Simulation summary

Task: estimate the LDA result for La₂NiCu₃ [No. 25].
Answer: atomic volume 19 A^3/atom

Q: What does HSE06 give for B2 PdAl (-1.2% biaxial strain parallel to (001)) (remark: doubtful: the k-mesh, or the interpolation on it, may be too coarse)?
A: The atomic volume is 14 A^3/atom.

Q: What does mBEEF give for Ga₃NPSb [No. 156] (pressure: 2 GPa)?
A: The atomic volume is 19 A^3/atom.

Task: estimate the r2SCAN result for LaCd₂ [No. 227].
Answer: atomic volume 26 A^3/atom

Q: What does SevenNet-0 (machine-learned potential) give for BaO [P63/mmc]?
A: The atomic volume is 25 A^3/atom.

Task: estimate the PBEsol result for MgAlGaSnAs₄ [No. 82].
Answer: atomic volume 25 A^3/atom

Q: What does HSEsol give for antiperovskite Gd₃AlC?
A: The atomic volume is 24 A^3/atom.

When NbS (P-6m2) is measured, the volume is 15.55 Å³/atom (diffraction).
Q: What does PBEsol give for NbS [No. 187]?
A: The atomic volume is 15 A^3/atom.

Task: estimate the SCAN+rVV10 result for K₂WO₂F₄ [No. 12].
Answer: atomic volume 15 A^3/atom

Task: estimate the LDA result for Cu₂SnTe₃ [No. 44] (pressure: 6 GPa).
Answer: atomic volume 25 A^3/atom

Task: estimate the LDA result for TaAu₅ [No. 12] (pressure: 6 GPa).
Answer: atomic volume 16 A^3/atom

Task: estimate the PET-OMat-S (machine-learned potential) result for ScZrNiZn [No. 99].
Answer: atomic volume 17 A^3/atom

Task: estimate the r²SCAN+D4 result for InBSb₂ [No. 115] (-2% strain applied along the [100] axis).
Answer: atomic volume 25 A^3/atom

In experiments on CsAlF4 (P-62m), the volume is 16.12 Å³/atom (diffraction).
Task: estimate the PBEsol result for CsAlF₄ [No. 123].
Answer: atomic volume 15 A^3/atom

Q: What does MACE-MPA-0 (machine-learned potential) give for Sc₂Mn₂Al [No. 71]?
A: The atomic volume is 17 A^3/atom.

Task: estimate the PBEsol result for Hf2Ta3WC6 [P-3m1].
Answer: atomic volume 11 A^3/atom

Task: estimate the PBEsol result for MgCuO₂ [No. 67].
Answer: atomic volume 9 A^3/atom

Task: estimate the PET-OMAD-S (machine-learned potential) result for Ga3AlN2P2 [Amm2].
Answer: atomic volume 15 A^3/atom

Task: estimate the PET-MAD-S 1.6 (machine-learned potential) result for Ti2InS [R3m].
Answer: atomic volume 18 A^3/atom

Task: estimate the OFR2 result for SnPo [No. 216].
Answer: atomic volume 46 A^3/atom

When ZnIn2Se4 (I-4) is measured, the volume is 26.60 Å³/atom (diffraction).
Task: estimate the LDA result for defect stannite ZnIn₂Se₄.
Answer: atomic volume 26 A^3/atom

Task: estimate the BLYP result for MgTiN₂ [No. 166].
Answer: atomic volume 10 A^3/atom

Task: estimate the optPBE-vdW result for SrCuPtGe₂ [No. 119].
Answer: atomic volume 20 A^3/atom

Q: What does r2SCAN give for Cs₃RbCa₄As₂Sb₂ [No. 107]?
A: The atomic volume is 40 A^3/atom.